Computed values

DD-RSH-CAM predicts that a neutral In-on-Ga antisite in InGaN2 (P-4m2) (32-atom cell) has a calculated widest gap in the density of states around E$_{F}$ of 1.432 eV and a calculated gap between the highest occupied and lowest unoccupied levels of 1.432 eV. As measured, In0.5Ga0.5N (alloy, wurtzite, P63mc) has a band gap of 1.75 eV (film, 295 K, optical absorption).
HSE gives a Cd atom occupying a Zn lattice site (CdZn) (site 1 of 3) in ordered Hg$_{0.4}$Zn$_{0.6}$Se (Cm, No. 8) (1 in every 9 substituted) a calculated widest gap in the density of states around E$_{F}$ of 0.714 eV and a calculated gap between the highest occupied and lowest unoccupied levels of 0.714 eV.
HSE predicts that a N atom occupying an O lattice site (NO) (3-fold site) in artroeite (H$_{2}$PbAlO$_{2}$F$_{3}$) (1 in every 8 substituted) has a calculated widest gap in the density of states around E$_{F}$ of 3.194 eV, a calculated gap between the highest occupied and lowest unoccupied levels of 3.194 eV and a net magnetic moment of the simulation cell (spin only) of 1 Bohr magnetons.
HSEsol gives a neutral Se-on-Te antisite in Cd8S5SeTe2 (Pmm2) (32-atom cell) a calculated widest gap in the density of states around E$_{F}$ of 1.198 eV and a calculated gap between the highest occupied and lowest unoccupied levels of 1.198 eV.
HSE predicts that a neutral Li interstitial (Li$_{\mathrm{i}}$) in Ga$_{2}$Al$_{4}$AsSb$_{5}$ (Pmm2, No. 25) (24-atom simulation cell) has a calculated widest gap in the density of states around E$_{F}$ of 1.078 eV and a calculated gap between the highest occupied and lowest unoccupied levels of 0.000 eV.
r²SCAN gives Hg substituting for Zn in chalcopyrite ZnSiAs2 (I-42d) (1 in 16) a calculated widest gap in the density of states around E$_{F}$ of 1.408 eV and a calculated gap between the highest occupied and lowest unoccupied levels of 1.408 eV. As measured, undoped ZnSiAs2 (chalcopyrite, I-42d) has a band gap of 1.7 eV (298 K).
DD-r2SCANH gives ordered Cs$_{1.5}$Rb$_{0.5}$S (P$\bar{4}$m2, No. 115) a calculated widest gap in the density of states around E$_{F}$ of 3.971 eV and a calculated gap between the highest occupied and lowest unoccupied levels of 3.971 eV.
HSE predicts that a Sr atom occupying a K lattice site (SrK) in orthorhombic KNbO$_{3}$ (1 in every 6 substituted) has a calculated widest gap in the density of states around E$_{F}$ of 2.969 eV and a calculated gap between the highest occupied and lowest unoccupied levels of 0.000 eV.
RS-DDH predicts that a Fe atom occupying a Zn lattice site (FeZn) (site 2 of 4) in CdZn$_{2}$O$_{3}$ (Pm, No. 6) (1 in every 8 substituted) (remark: doubtful: the moment doesn't fit the electron count, so bands are partly filled on this k-mesh) has a calculated widest gap in the density of states around E$_{F}$ of 1.026 eV, a calculated gap between the highest occupied and lowest unoccupied levels of 0.000 eV, a net magnetic moment of the simulation cell (spin only) of 4.25 Bohr magnetons and a largest atomic spin magnetic moment of 3.577 Bohr magnetons.
HSE gives a Ca atom occupying a Ti lattice site (CaTi) in TiO$_{2}$-II (Pbcn, No. 60) (1 in every 8 substituted) a calculated widest gap in the density of states around E$_{F}$ of 2.556 eV, a calculated gap between the highest occupied and lowest unoccupied levels of 0.974 eV, a net magnetic moment of the simulation cell (spin only) of 2 Bohr magnetons and a largest atomic spin magnetic moment of 0.526 Bohr magnetons. In the lab, TiO2 (Pbcn) shows a band gap of 3.18 eV (powder, nanostructure, valence-loss EELS and UV-VIS diffuse reflectance).
HSE predicts that Se substituting for Mg in MgGeP2 (I-42d) (1 in 8) has a calculated widest gap in the density of states around E$_{F}$ of 1.639 eV and a calculated gap between the highest occupied and lowest unoccupied levels of 1.639 eV. When undoped MgGeP2 (sphalerite, F-43m) is measured, the band gap is 2.0 eV.
HSE gives a neutral Sb vacancy in Al5PSb4 (I-4) (40-atom cell) a calculated widest gap in the density of states around E$_{F}$ of 0.671 eV.
LDA predicts that a neutral S antisite on the Bi site (SBi) in YTl$_{2}$BiS$_{4}$ (P2/m, No. 10) (32-atom simulation cell) has a calculated widest gap in the density of states around E$_{F}$ of 0.453 eV and a calculated gap between the highest occupied and lowest unoccupied levels of 0.000 eV.
r2SCAN+D4 predicts that a P atom occupying a S lattice site (PS) in ordered CuAlS$_{0.5}$Te$_{1.5}$ (C2, No. 5) (1 in every 4 substituted) has a calculated widest gap in the density of states around E$_{F}$ of 1.397 eV and a calculated gap between the highest occupied and lowest unoccupied levels of 0.000 eV.
HSE gives a neutral P vacancy in InPO4 (I-4) (30-atom cell) (remark: doubtful) a calculated widest gap in the density of states around E$_{F}$ of 2.165 eV. Experiment gives undoped InPO4 (orthorhombic, Cmcm) a band gap of 4.5 eV.
HSE predicts that a S atom occupying an O lattice site (S$_{\mathrm{O}}$) (site 1 of 5) in monoclinic InVO$_{4}$ (C2/m, No. 12) (1 in every 32 substituted) has a calculated widest gap in the density of states around E$_{F}$ of 4.454 eV and a calculated gap between the highest occupied and lowest unoccupied levels of 4.454 eV.
rev-vdW-DF2 predicts that MoSSe (P3m1) has a calculated widest gap in the density of states around E$_{F}$ of 0.629 eV and a calculated gap between the highest occupied and lowest unoccupied levels of 0.629 eV. Experiment gives MoSSe (Janus 1H monolayer, P3m1) an optical gap of 1.75 eV (monolayer, 77 K, photoluminescence).
HSE predicts that a neutral Tl vacancy (VTl) in NaLa$_{2}$TlTe$_{4}$ (P2/m, No. 10) (32-atom simulation cell) has a calculated widest gap in the density of states around E$_{F}$ of 1.700 eV and a calculated gap between the highest occupied and lowest unoccupied levels of 0.000 eV.
r²SCAN gives a Se atom occupying a C lattice site (SeC) in rhombohedral beta-CuCNS (12.5% Se doping) a calculated widest gap in the density of states around E$_{F}$ of 1.466 eV and a calculated gap between the highest occupied and lowest unoccupied levels of 0.474 eV. Measurements on undoped CuCNS (beta, hexagonal (rhombohedral), R3m) find a band gap of 3.6 eV (powder, UV-visible absorption).
HSE06+D3(BJ) predicts that ordered GaTe$_{0.375}$Se$_{0.625}$ (Pm, No. 6) has a calculated widest gap in the density of states around E$_{F}$ of 1.368 eV and a calculated gap between the highest occupied and lowest unoccupied levels of 1.368 eV.
HSE predicts that Ca2AlGeP (P21/m) has a calculated widest gap in the density of states around E$_{F}$ of 0.444 eV and a calculated gap between the highest occupied and lowest unoccupied levels of 0.444 eV.
BEEF-vdW gives α-cristobalite BeF2 (P41212) a calculated widest gap in the density of states around E$_{F}$ of 7.766 eV and a calculated gap between the highest occupied and lowest unoccupied levels of 7.766 eV.
M06-2X gives a neutral I-on-Bi antisite in LaBi2O4I (P4/mmm) (32-atom cell) a calculated widest gap in the density of states around E$_{F}$ of 5.074 eV and a calculated gap between the highest occupied and lowest unoccupied levels of 5.074 eV.
HISS gives Sr2GeSe4 (Ama2) a calculated widest gap in the density of states around E$_{F}$ of 3.220 eV and a calculated gap between the highest occupied and lowest unoccupied levels of 3.220 eV. In experiments on it, the band gap is 2.0 eV (optical).